Q: What does LDA give for MgNbCuNi intermetallic (F-43m) (on the lattice of MgNbIrNi)?
A: The density of states within about 0.2 eV of the Fermi level is 0.461 states/eV per atom, the mean Fermi velocity is 2.744 10⁵ m/s and the largest spin moment on one atom is 0.000 μB.

Q: What does HSE give for Ti₂NbGe₂Si₄ (C222)?
A: The density of states within about 0.2 eV of the Fermi level is 0.241 states/eV per atom.

Q: What does HSE give for ordered W₁.₅Mo₀.₅Ru (P4/mmm)?
A: The density of states within about 0.2 eV of the Fermi level is 0.799 states/eV per atom.

Task: estimate the HSE result for ZrGaSe (zirconium gallium selenide) (P4/nmm).
Answer: density of states within about 0.2 eV of the Fermi level 0.304 states/eV per atom

Q: What does mBEEF give for NbRuO₄ (niobium ruthenium oxide) (Cmmm) (remark: doubtful: the cells may be in different spin or electronic states, so their differences needn't come from the stated change)?
A: The density of states within about 0.2 eV of the Fermi level is 0.605 states/eV per atom.

Task: estimate the GGA-PBEsol result for LaAgCuAl3 (P-6m2) (on the lattice of LaAgCuZn3).
Answer: density of states within about 0.2 eV of the Fermi level 0.267 states/eV per atom, Drude plasma energy (mean over directions) 4.255 eV, Drude plasma energy (in the basal plane) 4.500 eV, Drude plasma energy (along c) 3.716 eV, resistivity times mean free path, ρλ (mean over directions) 19.07 10⁻¹⁶ Ω m² and resistivity times mean free path, ρλ (in the basal plane) 16.96 10⁻¹⁶ Ω m²

Q: What does OFR2 give for InYScAl intermetallic (F-43m)?
A: The density of states within about 0.2 eV of the Fermi level is 0.472 states/eV per atom and the mean Fermi velocity is 3.411 10⁵ m/s.

Task: estimate the LDA result for Ta₃Co₂Cu intermetallic (P-3m1).
Answer: density of states within about 0.2 eV of the Fermi level 0.810 states/eV per atom

Q: What does r2SCAN-L give for TiRu₄Zn₂Ge (titanium ruthenium zinc germanide) (P4/mmm)?
A: The density of states within about 0.2 eV of the Fermi level is 0.919 states/eV per atom.

Task: estimate the rev-vdW-DF2 result for Zr₂SSe₂Te (Cm) (-0.5% uniaxial strain along [010]).
Answer: density of states within about 0.2 eV of the Fermi level 0.129 states/eV per atom, energy relative to the unstrained cell 0.229 meV/atom and uniaxial stress, positive in tension -0.433 GPa

Q: What does HSE give for TaMoAs₂ (tantalum molybdenum arsenide) (Imm2) (+2% biaxial strain in the (100) plane, other dimensions held)?
A: The density of states within about 0.2 eV of the Fermi level is 0.281 states/eV per atom and the mean Fermi velocity is 5.544 10⁵ m/s.

Task: estimate the LDA result for AlB2-type BaGa₂ (P6/mmm).
Answer: density of states within about 0.2 eV of the Fermi level 0.663 states/eV per atom and mean Fermi velocity 3.076 10⁵ m/s

Task: estimate the GGA-PBEsol result for CaGe (calcium germanide) (Cmcm) (-3% biaxial strain in the (001) plane).
Answer: density of states within about 0.2 eV of the Fermi level 0.430 states/eV per atom, mean Fermi velocity 3.829 10⁵ m/s, energy relative to the unstrained cell 15.80 meV/atom and mean in-plane stress, positive in tension -3.723 GPa

Task: estimate the GGA-PBEsol result for AlCdPt₂In₂ intermetallic (P-4m2).
Answer: density of states within about 0.2 eV of the Fermi level 0.366 states/eV per atom, shear modulus (Hill average) 25.93 GPa, Young's modulus (Hill average) 72.23 GPa, elastic constant C11 148.0 GPa, elastic constant C12 93.53 GPa and elastic constant C13 97.02 GPa

Task: estimate the GGA-PBEsol result for B2 cobalt monosilicide (-0.75% biaxial strain in the (001) plane).
Answer: density of states within about 0.2 eV of the Fermi level 0.820 states/eV per atom, mean Fermi velocity 2.786 10⁵ m/s, spin polarisation near the Fermi level -48.99 %, largest spin moment on one atom 0.498 μB, energy relative to the unstrained cell -1.665 meV/atom and mean in-plane stress, positive in tension 1.627 GPa

Task: estimate the HSE result for Sc₆SiGeC₂ (Fm-3m) (+1.6% biaxial strain in the (001) plane).
Answer: density of states within about 0.2 eV of the Fermi level 0.401 states/eV per atom, energy relative to the unstrained cell 7.872 meV/atom and mean in-plane stress, positive in tension 4.379 GPa

Task: estimate the LDA result for ScPd4InGa2 (P4/mmm).
Answer: density of states within about 0.2 eV of the Fermi level 0.460 states/eV per atom

Task: estimate the rev-vdW-DF2 result for Ni₂CuSn intermetallic (I4/mmm).
Answer: density of states within about 0.2 eV of the Fermi level 0.604 states/eV per atom and mean Fermi velocity 5.066 10⁵ m/s

Q: What does TPSS give for Ti₂AlN MAX phase (+2% uniaxial strain along [1-100], other dimensions held)?
A: The density of states within about 0.2 eV of the Fermi level is 0.476 states/eV per atom.

Q: What does GGA-PBEsol give for MgNi2Al (P4/mmm) (+1.5% uniaxial strain along [110])?
A: The density of states within about 0.2 eV of the Fermi level is 0.538 states/eV per atom, the mean Fermi velocity is 4.944 10⁵ m/s, the energy relative to the unstrained cell is 1.109 meV/atom and the uniaxial stress, positive in tension is 2.242 GPa.

Q: What does SOGGA give for AlB2-type chromium diboride (+2.25% biaxial strain in the (11-20) plane)?
A: The density of states within about 0.2 eV of the Fermi level is 0.881 states/eV per atom, the mean Fermi velocity is 2.591 10⁵ m/s, the spin polarisation near the Fermi level is 57.74 %, the largest spin moment on one atom is 0.654 μB, the energy relative to the unstrained cell is 11.69 meV/atom and the mean in-plane stress, positive in tension is 10.77 GPa.
Measurements on unstrained CrB2 (hexagonal C32 (AlB2-type), P6/mmm) find an ordered moment of 0.5 μB (single crystal, for Cr, neutron scattering).

Q: What does GGA-PBEsol give for RuTaCN (Amm2)?
A: The density of states within about 0.2 eV of the Fermi level is 0.491 states/eV per atom.

Q: What does GGA-PBEsol give for TaRu4CN4 (P3m1)?
A: The density of states within about 0.2 eV of the Fermi level is 0.805 states/eV per atom.

Q: What does HSE give for Ni₃S (nickel sulfide) (Cmcm) (on the lattice of Pd3S)?
A: The density of states within about 0.2 eV of the Fermi level is 0.376 states/eV per atom.